DFT results

| Compound | Space group | Case | Method | Result | lab value |
|---|---|---|---|---|---|
| Pb2MgSSe2 | Immm | +3% biaxial strain in the (010) plane | DFT (PBEsol) | volume per atom 26 Å³/atom | - |
| trirutile nickel tantalate | - | no spin | PBEsol+U | volume per atom 11 Å³/atom | NiTa2O6 (P42/mnm): volume = 11.33 Å³/atom (diffraction) |
| rutile tin dioxide | P42/mnm | - | DFT-LDA | formation energy per atom -2.0 eV atom⁻¹ | formation enthalpy = -580.7 kJ/mol (tetragonal, 298 K) |
| BeZnSeTe | P3m1 | - | DFT (PBEsol) | lowest zone-center optical phonon frequency (negative if imaginary) 61.69 cm-1 | - |